Simulation summary

r²SCAN predicts that VCrRu2 [Fm-3m] has a volume per atom of 13.4 Å^3/atom.
r²SCAN gives triclinic BaAg2MnO6 [P-1] a formation energy per atom of -1.21 eV/atom.
r²SCAN gives tetragonal Hf2Sb [I4/mmm] a formation energy per atom of -0.50 eV/atom.
HSE gives tetragonal SrCoN [I4/mmm] a calculated smallest direct band-gap energy Eg,dir of 0.73 eV.
r2SCAN+rVV10 gives orthorhombic Sr4Ca2PbSnO2 [Cmmm] a bulk elastic modulus of 53 GPa.
r²SCAN predicts that hexagonal Ba4TiIr2O12 [P63mc] (remark: the magnetic order is undecided) has a largest local moment of 0.99 μ_B and a net magnetization of 0.00 T.
r²SCAN gives CaZn2CoTe4 [Pnma] a formation energy per atom of -0.64 eV/atom.
r²SCAN predicts that monoclinic CoNiIr3In2 [Pm] has a mass per unit volume of 13.61 g/cm³, an energy above the lowest-energy combination of other phases of 51 meV atom⁻¹, a cohesive energy of 5.16 eV/atom and a density of states at the Fermi level of 0.81 per eV per atom.
r²SCAN predicts that the (310) face of tetragonal LuCo2Zn4 [I4/mmm] has a work function φ of 3.97 eV.
r²SCAN predicts that RuNb2O6 [R3] has a formation energy per atom of -2.33 eV/atom.
r²SCAN gives orthorhombic Sr4ZnO5 [Cmcm] a volume per atom of 16.5 Å^3/atom.
r²SCAN predicts that cubic Ra2BaWO6 [Fm-3m] has a formation energy per atom of -2.83 eV/atom.
r2SCAN+rVV10 gives monoclinic LaScC2 [Pm] a formation energy per atom of -0.30 eV/atom.
r2SCAN+rVV10 predicts that the (011) surface of Li3GaBi2 [Ibam] has a specific surface energy of 0.51 J/m².
r²SCAN predicts that Sc2FeRh4AlB2 [P4/mmm] has a mass per unit volume of 7.27 g/cm³, an energy above the lowest-energy combination of other phases of 326 meV atom⁻¹, a cohesive energy of 5.64 eV/atom and a density of states at the Fermi level of 0.38 per eV per atom.
the learned potential PET-MAD, at its own relaxed structure and not DFT's predicts that triclinic Nb2SeO7 [P-1] has an equilibrium volume predicted by a machine-learned interatomic potential of 14.04 Å^3/atom, a ML-potential energy of formation for structures optimised with the same potential of -2.214 eV/atom and a ML-potential decomposition energy (negative if stable, all structures relaxed with the same potential) of 22 meV atom⁻¹.
r2SCAN+U+rVV10 predicts that triclinic CoSnO4 [P-1] has a mass per unit volume of 6.50 g/cm³ and an energy above the lowest-energy combination of other phases of 122 meV atom⁻¹.
HSE predicts that CaSc2O4 [Pnma] has a volume per atom of 11.7 Å^3/atom. Experiment gives it a volume of 11.80 Å³/atom (diffraction).
r²SCAN gives AlCr2TiN4 [P3m1] a calculated band gap of 0.00 eV.
r2SCAN+rVV10 gives MnP-type tungsten phosphide [Pnma] a net magnetization of 0.00 μB per atom.
r²SCAN gives orthorhombic Th3OsIrGa2 [Imm2] a mass per unit volume of 12.53 g/cm³, an energy above the lowest-energy combination of other phases of 52 meV atom⁻¹, a cohesive energy of 6.21 eV/atom and a density of states at the Fermi level of 0.71 per eV per atom.
r2SCAN+rVV10 gives monoclinic palladium monocarbide [P21/m] a mass per unit volume of 8.24 g/cm³, an energy above the lowest-energy combination of other phases of 89 meV atom⁻¹, a cohesive energy of 5.99 eV/atom and a density of states at the Fermi level of 0.72 per eV per atom.
r2SCAN+rVV10 predicts that NaAuTe [P63/mmc] has a formation energy per atom of -0.57 eV/atom.
r²SCAN predicts that tetragonal VCu2Zn [P4/mmm] has a volume per atom of 12.6 Å^3/atom.
r2SCAN+U predicts that CuGaCrO4 [Imma] has a bulk elastic modulus of 203 GPa.
r2SCAN+DMFT at 600 K gives tetragonal KNi6O12 [I4/m] (double counting: following, bands: r2scan, kelvin: 600) a DMFT magnetic-ion character of the band-edge states (lesser of the two edge values, 0 if there is no gap or a broad band defines it) of 0.00 %.
r2SCAN+U+rVV10 predicts that monoclinic TiCF7 [P21] has a volume per atom of 12.0 Å^3/atom.
r²SCAN predicts that trigonal ZnGa2SiN4 [P3m1] has a calculated smallest direct band-gap energy Eg,dir of 0.82 eV.
r²SCAN predicts that monoclinic AgGa2ZrO6 [P21/c] has a volume per atom of 12.6 Å^3/atom.
r²SCAN gives AuGeNbO5 [R-3m] a net magnetization of 0.00 μB per atom.
r²SCAN gives tetragonal YFe2Ge2 [I4/mmm] a shear modulus G of 58 GPa and a tensile modulus of 148 GPa.
AMSET (on r2SCAN's bands) gives Cu2MgGeSe4 [Pc] (light: sun, lifetime: 1, gap: HSE06, bands: semilocal) an electron mobility (μe) of the cell's absorber of 1427.4 cm²/(V s) and a hole mobility in the cell of 51.4 cm²/(V s).